Task: estimate the HSE06@PBE result for Ca₂In₂O₅ (No. 46).
Answer: computed smallest direct gap 2.385 eV

Task: estimate the PBE result for C₃Ge₃Si₅Sn (No. 6).
Answer: density of states within about 0.4 eV of the Fermi level 0.221 states/eV per atom

Q: What does PBE give for NaTl-type LiCd (Fd-3m)?
A: The density is 5.187 g/cm³, the mean distance to the nearest neighbour is 2.917 Å, the lattice constant a is 6.736 Å and the mean distance from the Cd site to its 8 nearest neighbours is 2.917 Å.
Experimentally, LiCd (Fd-3m) has a = 6.703 Å (cubic).

Q: What does WC give for ordered Sn₀.₂₅Si₀.₇₅O₂ (No. 5)?
A: The mean electron mass is 0.83 electron masses.

Q: What does PBE give for ordered Sn₀.₁₂₅Si₀.₈₇₅C (No. 8) (uniaxial strain ∥ [001]: -1.5%)?
A: The mean electron mass is 0.36 electron masses.

Task: estimate the PBE0@PBE result for ordered Mg₀.₂₅Cd₀.₂₅Zn₀.₅O (No. 38) (uniaxial strain ∥ [100]: +2%).
Answer: computed smallest direct gap 2.985 eV

Task: estimate the PBEsol result for AlN₅Sc₃Y (No. 107) (remark: without LO-TO splitting).
Answer: top optical phonon 782 cm⁻¹

Task: estimate the PBE+D3(BJ) result for ordered Hf₀.₇₅Zr₀.₂₅S₂ (No. 12).
Answer: hole mass (harmonic mean over directions) 0.649 m_e

Q: What does PBEsol give for TiTa (Cmmm) (+2.4% uniaxial strain along [100])?
A: The density of states within about 0.2 eV of the Fermi level is 1.856 states/eV per atom and the mean Fermi velocity is 3.432 10⁵ m/s.

Task: estimate the LDA result for B₂N₃Sc (No. 63) (remark: doubtful: it includes the strain energy of another functional's geometry).
Answer: energy of formation -1.2 eV per atom

Q: What does PET-MAD-S 1.6 (machine-learned potential) give for fcc K?
A: The volume is 77 Å³ per atom.
Experimentally, K (Im-3m) has a volume of 75.62 Å³/atom (diffraction).

Q: What does PBEsol give for MoNi (No. 166)?
A: The density is 9.854 g/cm³, the mean distance to the nearest neighbour is 2.640 Å, the lattice constant a is 2.640 Å, the lattice constant c is 12.95 Å and the mean distance from the Ni site to its 12 nearest neighbours is 2.641 Å.

Q: What does rev-vdW-DF2 give for ReSSe (No. 164) (cell parameters taken from NbSSe) (remark: doubtful)?
A: The density of states within about 0.2 eV of the Fermi level is 1.079 states/eV per atom.

Q: What does MACE-MPA-0 (machine-learned potential) give for HCrO2 (I4/m)?
A: The volume is 10 Å³ per atom.
Experimentally, HCrO2 (Pmn21) has a volume of 7.70 Å³/atom (diffraction).

Task: estimate the LDA result for NaCl-type HgS.
Answer: density of states within about 0.2 eV of the Fermi level 0.451 states/eV per atom and mean Fermi velocity 6.239 10⁵ m/s

Task: estimate the HSE06 result for BaBrPPb (No. 25).
Answer: computed band gap 0.7 eV

Q: What does HSE06 give for ordered Ba₀.₅Sr₀.₅TiO₃ (No. 123) (P = 3 GPa)?
A: The computed smallest direct gap is 3.248 eV.
Experiment gives Ba0.5Sr0.5TiO3 (alloy, Pm-3m) a smallest direct gap of 3.96 eV (film, optical transmittance).

Q: What does PBEsol give for AuPt (No. 123) (-1% (110) biaxial strain)?
A: The computed band gap is 0.0 eV.
In experiments on unstrained Au0.5Pt0.5 (alloy), the band gap is 0 eV (metallic, no gap).

Task: estimate the r2SCAN result for CaPd₅ (No. 191) (-0.8% (0001) biaxial strain).
Answer: density of states within about 0.2 eV of the Fermi level 0.831 states/eV per atom, energy relative to the unstrained cell 1.568 meV/atom and mean in-plane stress, positive in tension -1.764 GPa

Q: What does PET-OMat-S (machine-learned potential) give for La₂NP (No. 123)?
A: The shear modulus (Hill average) is 50.71 GPa, the Young's modulus (Hill average) is 128.9 GPa, the elastic constant C11 is 157.0 GPa, the elastic constant C12 is 72.72 GPa, the elastic constant C13 is 48.49 GPa and the elastic constant C33 is 190.1 GPa.

Q: What does HSE06@PBE give for O₆Si₂Sn (No. 5) (-0.75% (001) biaxial strain)?
A: The computed smallest direct gap is 5.450 eV.

Q: What does PBE give for ordered TlBr₀.₅I₀.₅ (No. 123) (remark: without LO-TO splitting)?
A: The top optical phonon is 85 cm⁻¹.

Q: What does r2SCAN give for NbW (No. 65) (uniaxial strain ∥ [010]: +1.5%)?
A: The volume is 17 Å³ per atom.

Q: What does bond-order (force field) give for Cd₃Se₂Te (No. 156) (33% unlike-species pairs, P3m1 ordering)?
A: The volume is 30 Å³ per atom.

Task: estimate the PBEsol result for Fe₃RuW₂ (No. 40) ((010) plane strained biaxially by +1%, remaining dimensions unchanged) (remark: doubtful).
Answer: mean distance to the nearest neighbour 2.466 Å, shortest distance from W to its first shell of neighbours 2.741 Å and longest distance from W to its first shell of neighbours 2.949 Å

Task: estimate the PBE+rVV10L+U result for MnS (No. 166) (uniaxial strain ∥ [0001]: +1.6%).
Answer: volume 18 Å³ per atom
Experimentally, unstrained MnS (F-43m) has a volume of 21.95 Å³/atom (diffraction).

Task: estimate the r2SCAN result for wurtzite AlN (No. 186) (uniaxial strain ∥ [0001]: +1%).
Answer: hole mass (harmonic mean over directions) 0.681 m_e

Task: estimate the LDA result for C₄NbTi₃ (No. 215) (uniaxial strain ∥ [110]: -2%).
Answer: density 4.646 g/cm³, mean distance to the nearest neighbour 2.016 Å, shortest distance from Ti to its first shell of neighbours 2.013 Å, longest distance from Ti to its first shell of neighbours 2.021 Å and mean transverse strain 0.714 %

Q: What does SevenNet-0 (machine-learned potential) give for TiNbGeSi3 (C2)?
A: The bulk modulus is 140 GPa.

Task: estimate the GFN1-xTB (tight binding) result for CGeSi₂ (No. 31) (+1.5% (001) biaxial strain) (remark: doubtful: it relaxed to a cell whose proportions differ from the given one's by over 8%).
Answer: computed band gap 0.0 eV

Q: What does PBEsol give for InN₃ScY (No. 107) (+1% (100) biaxial strain) (remark: doubtful)?
A: The mean electron mass is 0.28 electron masses.

Q: What does LDA give for Ga₃Os (No. 136) (remark: doubtful)?
A: The mean electron mass is 0.58 electron masses.